Computed values

CrThN3 (P4mm), transition: Néel by r²SCAN fit to orders, Monte Carlo -> T_N (fit to magnetic configurations) 179 K
orthorhombic BaNi2F6 (Pnma, no. 62) by r²SCAN+U fit to orders, Monte Carlo -> T_N (fit to magnetic configurations) 43 K
hexagonal FeF3 (iron trifluoride) (P6_322, no. 182), transition: Néel by r²SCAN+U fit to orders, Monte Carlo -> T_N (fit to magnetic configurations) 325 K; vs lab value: FeF3 (R-3c): Néel temperature 362 K (single crystal, approximate; canted antiferromagnet)
alpha-Fe2O3 (R-3c), transition: Néel by r²SCAN+U fit to orders, Monte Carlo -> T_N (fit to magnetic configurations) 784 K; vs lab value: Néel temperature 948 K (α, weak ferromagnetism)
tetragonal NaFeS2 (I-42d, no. 122), transition: Néel by r²SCAN fit to orders, Monte Carlo -> T_N (fit to magnetic configurations) 1130 K
LiNiFeCl6 (Pnn2), transition: Néel by r²SCAN+U fit to orders, Monte Carlo -> T_N (fit to magnetic configurations) 122 K
orthorhombic LiFeO2 (lithium iron dioxide) (Pnnm, no. 58), transition: Néel by r²SCAN+U fit to orders, Monte Carlo -> T_N (fit to magnetic configurations) 604 K; vs lab value: LiFeO2 (β (Q_II), tetragonal): Néel temperature 42 K
tetragonal CsFeO2 (I-42d, no. 122) by r²SCAN+U fit to orders, Monte Carlo -> T_N (fit to magnetic configurations) 846 K
hexagonal Ni2Mn3O8 (P6_3mc, no. 186), transition: Néel by r²SCAN+U fit to orders, Monte Carlo -> T_N (fit to magnetic configurations) 129 K
orthorhombic TiOCl (titanium(III) oxide chloride) (Pmmn, no. 59), transition: Néel by r²SCAN+rVV10 fit to orders, Monte Carlo -> T_N (fit to magnetic configurations) 31 K
CrO (P42/mmc), transition: Néel by r²SCAN fit to orders, Monte Carlo -> T_N (fit to magnetic configurations) 368 K
tetragonal Li3NiMn2F12 (I4_1md, no. 109), transition: Néel by r²SCAN+U fit to orders, Monte Carlo -> T_N (fit to magnetic configurations) 30 K
trigonal VCl2 (vanadium dichloride) (P-31c, no. 163), transition: Néel by r²SCAN+U+rVV10 fit to orders, Monte Carlo -> T_N (fit to magnetic configurations) 178 K; vs lab value: VCl2 (P-3m1): Néel temperature 36 K (by neutron diffraction, on a powder)
tetragonal Cs2NiPdF6 (P4/mmm, no. 123), transition: Néel by r²SCAN+U fit to orders, Monte Carlo -> T_N (fit to magnetic configurations) 483 K
tetragonal BaSrNiPoO6 (I-4, no. 82), transition: Néel by r²SCAN+U fit to orders, Monte Carlo -> T_N (fit to magnetic configurations) 120 K
CoFeF6 (P-1) by r²SCAN+U fit to orders, Monte Carlo -> T_N (fit to magnetic configurations) 516 K
tetragonal Rb2NiFeCl6 (P4/mmm, no. 123) by r²SCAN+U+rVV10 fit to orders, Monte Carlo -> T_N (fit to magnetic configurations) 254 K
KFeO2 (P212121), transition: Néel by r²SCAN+U fit to orders, Monte Carlo -> T_N (fit to magnetic configurations) 809 K; vs lab value: KFeO2 (Pbca): Néel temperature 983 K
tetragonal Co5S4Br2 (P-4m2, no. 115), transition: Néel by r²SCAN+rVV10 fit to orders, Monte Carlo -> T_N (fit to magnetic configurations) 258 K
cubic KTlNi2Cl6 (Fm-3m, no. 225), transition: Néel by r²SCAN+rVV10 fit to orders, Monte Carlo -> T_N (fit to magnetic configurations) 584 K
tetragonal KCoO2 (I-42d, no. 122), transition: Néel by r²SCAN+U fit to orders, Monte Carlo -> T_N (fit to magnetic configurations) 678 K
orthorhombic BaFe2O2S2 (Pmna, no. 53), transition: Néel by r²SCAN fit to orders, Monte Carlo -> T_N (fit to magnetic configurations) 760 K
triclinic LiMnO(PO4) (P-1, no. 2) by r²SCAN+U fit to orders, Monte Carlo -> T_N (fit to magnetic configurations) 61 K
tetragonal FeSbO4 (iron(III) antimonate) (I4_1md, no. 109), transition: Néel by r²SCAN+U fit to orders, Monte Carlo -> T_N (fit to magnetic configurations) 179 K